| Compound | Space group | System | Method | Remark | Result | expt. |
|---|---|---|---|---|---|---|
| Mg4IrPtIn2 | P-6m2 | - | r2SCAN+SOC | - | DOS near EF (about ±0.2 eV) 0.502 states/eV per atom | - |
| LaCuO3 | Ama2 | - | DFT (r2SCAN) | - | mean atomic volume 13.9 Å³/atom | LaCuO3 (P4/mmm): volume 11.59 Å³/atom (diffraction) |
| Ca₄HgO₅ | I4/m | - | DFT (r2SCAN) | without LO-TO splitting | highest phonon wavenumber at q = 0 (without LO–TO splitting) 400 cm⁻¹ | - |
| Sn3S5Se | P31m | +1.5% biaxial strain in the (0001) plane | HSE06+D3(BJ) | without LO-TO splitting | highest phonon wavenumber at q = 0 (without LO–TO splitting) 335 cm⁻¹ | - |
| SrAlInSnO₆ | R3 | (11-20)-plane biaxial strain: +1% | HSE06+BSE | - | real part of the complex refractive index at 589 nm with excitonic effects 1.951 | - |
| Sr₄As₂ClBr | P2/m | (100) plane strained biaxially by +2%, remaining dimensions unchanged | PET-MAD-S 1.6 (machine-learned potential) | - | strain-induced change in total energy 6.561 meV per atom; ⟨σ∥⟩ (tension positive) 1.593 GPa | - |
| MgVO3 | Cmcm | -2% uniaxial strain along [001] | HISS | without LO-TO splitting | highest phonon wavenumber at q = 0 (without LO–TO splitting) 1045 cm⁻¹ | - |
| beta-Sn | I41/amd | -2.4% uniaxial strain along [100] | DFT (r2SCAN) | without LO-TO splitting | highest phonon wavenumber at q = 0 (without LO–TO splitting) 126 cm⁻¹ | unstrained Sn (β-Sn, I41/amd): highest zone-centre phonon 132.5 cm⁻¹ (Γ5 mode, neutron scattering) |
| 3R-Lu₂CCl₂ | - | - | rVV10 | - | lowest q = 0 optical phonon frequency ν_opt (minus sign if imaginary) 87.47 cm⁻¹ | - |
| VCl₃ (vanadium(III) chloride) | R-3c | - | PBEsol+SOC | - | DOS near EF (about ±0.4 eV) 0.646 states/eV per atom; highest spin magnetic moment among all atomic sites 1.907 Bohr magnetons; largest orbital moment magnitude on any atom 0.045 Bohr magnetons | - |
| Ti₆MoSn | Pm-3 | - | DFT (r2SCAN) | - | DOS near EF (about ±0.2 eV) 1.721 states/eV per atom | - |
| CdBeSSe | Pmn2₁ | - | PBEsol+D3(BJ) | - | calculated bandgap 1.84 eV | - |
| Zr₂TiCu | P4/mmm | - | hybrid DFT (HSE06) | - | calculated bandgap 0.00 eV | - |
| CoNiFe | Imm2 | - | GAM | - | calculated bandgap 0.00 eV | - |
| In₅AlN₃P₃ | P3m1 | strained +3.6% in shear between [0001] and [1-100] | DFT-PBEsol | - | lowest q = 0 optical phonon frequency ν_opt (minus sign if imaginary) 32.72 cm⁻¹ | - |
| Ga₃AlN₄ | I-42m | (001) plane strained biaxially by +2.4%, remaining dimensions unchanged | DFT-PBEsol | - | strain-induced change in total energy 15.86 meV per atom; ⟨σ∥⟩ (tension positive) 9.221 GPa | - |
| Pd5SnSe2 | I4/mmm | -1.5% biaxial strain in the (001) plane | GAM | - | calculated bandgap 0.00 eV | - |
| thortveitite-type scandium pyrogermanate | C2/m | (100)-plane biaxial strain: -1.5% | TPSS | - | calculated bandgap 4.80 eV | - |
| VMoS₄ | Pm | - | HSE06+D3(BJ) | without LO-TO splitting | highest phonon wavenumber at q = 0 (without LO–TO splitting) 451 cm⁻¹ | - |
| BaSrWMoO8 | I-4 | - | mBJ | doubtful | average electron effective mass 6.05 m₀ | - |
| Mg2ZnO3 | C2/m | - | DFT-PBEsol | - | mean atomic volume 9.5 Å³/atom | - |
| Ga₃AlAs₄ | R3m | - | DFT (r2SCAN) | - | mean atomic volume 22.8 Å³/atom | - |
| Li3CuCl4 | I-42m | - | DFT-PBEsol | - | average electron effective mass 0.45 m₀ | - |
| CaNiBN | P4/nmm | - | DFT (r2SCAN) | - | E_f -1.00 eV/atom | - |
| NaAlS₂ | C2/c | keeping the InAlS₂ lattice | DFT (r2SCAN) | - | lowest q = 0 optical phonon frequency ν_opt (minus sign if imaginary) 45.63 cm⁻¹ | - |
| Ba₂AsI | R3m | - | DFT (r2SCAN) | - | E_f -1.79 eV/atom | - |
| NaCaLuH₆ | P-6 | (0001)-plane biaxial strain: -1.5% | DFT (r2SCAN) | - | lowest q = 0 optical phonon frequency ν_opt (minus sign if imaginary) 49.33 cm⁻¹; orientationally averaged electronic relative permittivity εr,∞ 4.242; long-wavelength index of refraction (isotropic average) 2.060; refractive index difference ne − no 0.038 | - |
| ScZrRu₂ | I4/mmm | - | PET-OMat-S (machine-learned potential) | - | mean atomic volume 17.0 Å³/atom | - |
| Sc₂SbTe | R-3m | - | DFT (r2SCAN) | - | lowest q = 0 optical phonon frequency ν_opt (minus sign if imaginary) 114.1 cm⁻¹; ab-plane electron-phonon resistivity at 300 K 23.69 μΩ·cm; phonon-induced electrical resistivity in the c direction at 300 K 27.57 μΩ·cm; electron-phonon coupling constant λ 0.278; 300 K electron mean free path 7.057 nm | - |
| PtPd | Pmmn | - | hybrid DFT (HSE06) | - | DOS near EF (about ±0.2 eV) 1.281 states/eV per atom; Fermi-surface average of vF 3.394 10⁵ m/s | - |
| BaHBrCl | Pm | - | hybrid DFT (HSE06) | - | calculated bandgap 6.33 eV | - |
| CsRb₃Co₂O₄ | Amm2 | - | hybrid DFT (HSE06) | - | magnetic moment 0.60 μ_B/atom | - |